{"compound": "BaSrTi₂O₆", "space_group": "Amm2", "system": "+4.5% biaxial strain parallel to (001)", "method": "PBE+U", "calculated minimum direct energy gap [eV]": 2.687, "measured": "BaSrTi2O6 (alloy, Pm-3m): smallest direct gap = 3.96 eV (film, optical transmittance)"}
{"compound": "InAlPSb", "space_group": "R3m", "system": "+2% biaxial strain in the (0001) plane", "method": "CHGNet 0.3.0 (machine-learned potential)", "remark": "doubtful: it relaxed to a cell whose proportions differ from the given one's by over 8%", "mean atomic volume [Å³ per atom]": 26.9}
{"compound": "Ba₂CrSi₂O₈", "space_group": "P4bm", "method": "MACE-MPA-0 (machine-learned potential)", "G_Hill [GPa]": 33.88, "E_VRH [GPa]": 89.28, "c11 [GPa]": 162.1, "c12 [GPa]": 86.01, "c13 [GPa]": 43.00, "c33 [GPa]": 102.6}
{"compound": "BaPCl", "space_group": "Cc", "system": "-1% biaxial strain parallel to (001)", "method": "HSE06@PBE", "calculated bandgap energy [eV]": 1.66}
{"compound": "In2GaAlO6", "space_group": "Cm", "method": "HSEsol", "calculated minimum direct energy gap [eV]": 3.495}
{"compound": "CdHg₃Te₄", "space_group": "P4̄3m", "method": "r²SCAN", "mean atomic volume [Å³ per atom]": 35.5}
{"compound": "nevskite (BiSe)", "space_group": "P3̄m1", "system": "+1% biaxial strain parallel to (0001)", "method": "PBE0", "calculated bandgap energy [eV]": 0.76}
{"compound": "InGa₂AlO₆", "space_group": "R3", "method": "HSE06@PBE", "calculated bandgap energy [eV]": 4.36}